B7N4P3 (I-4m2), +3% uniaxial strain along [100], other dimensions held by DFT-r2SCAN => orientationally averaged effective hole mass (harmonic average) 0.343 mₑ, strain energy 11.99 meV atom⁻¹, σ_uniaxial (tensile > 0) 15.63 GPa
SrHOI (P63mc) by DFT-HSE06 => formation enthalpy -1.98 eV/atom
copper germanium sulphide (Cm, #8), Cm configuration by PET-MAD-S 1.6 (machine-learned potential) => K0 73 GPa
KBaAs (F-43m, #216) by PET-MAD-S 1.6+D3(BJ) (machine-learned potential) => average volume per atom 38.9 Å^3/atom
ordered InSe0.5S0.5 (P-6m2, #187), +2% isotropic strain within the (0001) plane by r²SCAN+D3(BJ) => CBM effective mass 0.12 mₑ
Mn6NiBi2 (P-62m) by HSE03 => average volume per atom 20.0 Å^3/atom
TiNiPt2AlGa (Pmm2, #25), 50% unlike-species pairs, Pmm2 ordering by DFT-r2SCAN => formation enthalpy -0.71 eV/atom
Cd5BeS3Te3 (Cm, #8) by r²SCANh => calculated band gap 1.74 eV
RhZn2Ga (P21/m, #11) by PET-MAD-S 1.6 (machine-learned potential) => lowest optical-branch frequency at the BZ center (negative for an imaginary mode) 54.66 cm⁻¹
4Hb-TaS2 (P63/mmc), +1.5% biaxial strain in the (0001) plane by rev-vdW-DF2 => average volume per atom 19.4 Å^3/atom [observed: unstrained TaS2 (Fmm2): volume = 35.06 Å³/atom (diffraction)]
C2Br3N (P21/c, #14), at a pressure of 1.5 GPa by r²SCAN+D3(BJ) => lattice parameter along the a axis 5.058 Å, lattice parameter b 12.90 Å, unit-cell edge length c 8.433 Å, volumetric mass density 3.352 g/cm³, average nearest-neighbor distance 1.596 Å
V2NiRu7Si6 (Fmm2, #42) by DFT-r2SCAN => lattice parameter along the a axis 8.221 Å, lattice parameter b 8.230 Å, unit-cell edge length c 11.80 Å, volumetric mass density 8.624 g/cm³, average nearest-neighbor distance 2.434 Å, shortest V–neighbor distance in the first coordination shell 2.480 Å